Simulation summary

Compound; Symmetry; Case; Functional; Result; lab value
SnSi₅; P2₁/m; -1% biaxial strain in the (001) plane; r2SCAN; "lattice constant a 5.568 Å; lattice constant b 3.931 Å; lattice constant c 12.00 Å; density 3.276 g/cm³; mean distance to the nearest neighbour 2.377 Å; shortest distance from Si to its first shell of neighbours 2.336 Å"; -
TiSi₂O₆; C2; at 10 GPa; PBE; "lattice constant a 8.618 Å; lattice constant b 4.577 Å; lattice constant c 5.374 Å; density 3.134 g/cm³; mean distance to the nearest neighbour 1.640 Å; shortest distance from O to its first shell of neighbours 1.614 Å"; -
Zn₄InGaO₇; P6₃/mmc; -; PBE; "lattice constant a 3.325 Å; lattice constant c 33.30 Å; density 5.814 g/cm³; mean distance to the nearest neighbour 1.997 Å; shortest distance from O to its first shell of neighbours 1.920 Å; longest distance from O to its first shell of neighbours 2.212 Å"; a = 3.284, c = 32.89 Å ((1,4)-type)
HfZrN₂; P4/mmm; -; PBEsol; "lattice constant a 3.199 Å; lattice constant c 4.520 Å; density 10.69 g/cm³; mean distance to the nearest neighbour 2.260 Å"; -
Li2ZnTiH8; P-1; -; PBEsol; "lattice constant a 5.303 Å; lattice constant b 5.723 Å; lattice constant c 7.239 Å; density 2.287 g/cm³; mean distance to the nearest neighbour 1.751 Å; shortest distance from Li to its first shell of neighbours 1.740 Å"; -
Hf₃ZrS₃Se₅; P3m1; +1.2% biaxial strain in the (0001) plane; PBE+D3(BJ); "lattice constant a 3.722 Å; lattice constant c 23.68 Å; density 6.534 g/cm³; mean distance to the nearest neighbour 2.615 Å; shortest distance from Se to its first shell of neighbours 2.682 Å; longest distance from Se to its first shell of neighbours 2.683 Å"; -
NaCa3V4O12; R-3; -; PBE+U; "lattice constant a 10.78 Å; lattice constant c 6.670 Å"; -
LaLuO₃; P2₁/m; +1% biaxial strain in the (001) plane; PBEsol; "lattice constant a 5.807 Å; lattice constant b 3.747 Å; lattice constant c 6.479 Å; density 8.527 g/cm³; mean distance to the nearest neighbour 2.217 Å; shortest distance from O to its first shell of neighbours 2.159 Å"; -
RuCo₅Ni; Cm; -; PBE; "lattice constant a 8.384 Å; lattice constant b 2.529 Å; lattice constant c 7.543 Å; density 9.482 g/cm³; mean distance to the nearest neighbour 2.488 Å; β of the conventional cell 95.56 °"; -
β-MgCl₂; P3̄m1; -; r2SCAN+D3(BJ); "lattice constant a 3.620 Å; density 2.390 g/cm³; mean distance to the nearest neighbour 2.497 Å; shortest distance from Cl to its first shell of neighbours 2.497 Å; longest distance from Cl to its first shell of neighbours 2.497 Å"; "a = 3.641, c = 5.927 Å (diffraction); MgCl2 (R-3m): density = 2.3 g/cm³ (298 K)"
CsBaFeO₃; Cmce; -; PBE+U; "lattice constant a 6.031 Å; lattice constant b 12.09 Å; lattice constant c 13.14 Å"; -
Cu₂InAlO₄; P6̄m2; at 6 GPa; PBEsol; "lattice constant a 3.013 Å; lattice constant c 23.00 Å; density 6.112 g/cm³; mean distance to the nearest neighbour 1.876 Å; shortest distance from In to its first shell of neighbours 2.113 Å; longest distance from In to its first shell of neighbours 2.114 Å"; -
TaW₂O₈; Amm2; +0.8% uniaxial strain along [010]; PBEsol; "lattice constant a 3.804 Å; lattice constant b 6.599 Å; lattice constant c 10.23 Å; density 8.748 g/cm³; mean distance to the nearest neighbour 1.912 Å; shortest distance from O to its first shell of neighbours 1.889 Å"; -
Cu₂GaAlO₄; P3̄m1; -; PBEsol; "lattice constant a 2.912 Å; lattice constant c 11.37 Å; density 5.726 g/cm³; mean distance to the nearest neighbour 1.875 Å; shortest distance from Cu to its first shell of neighbours 1.848 Å; longest distance from Cu to its first shell of neighbours 1.853 Å"; -
BaSnHf₂O₆; Pmm2; +0.8% biaxial strain in the (001) plane; r2SCAN; "lattice constant a 4.177 Å; lattice constant b 8.352 Å; lattice constant c 4.141 Å; density 8.149 g/cm³; mean distance to the nearest neighbour 2.162 Å; shortest distance from O to its first shell of neighbours 2.001 Å"; -
EuPt₂Ge₂; P2₁/c; -; PBE+U; "lattice constant a 9.945 Å; lattice constant b 4.500 Å; lattice constant c 8.941 Å; β of the conventional cell 91.40 °"; a = 9.731, b = 4.446, c = 8.823 Å (single crystal, single-crystal X-ray diffraction, on the paper's own axes)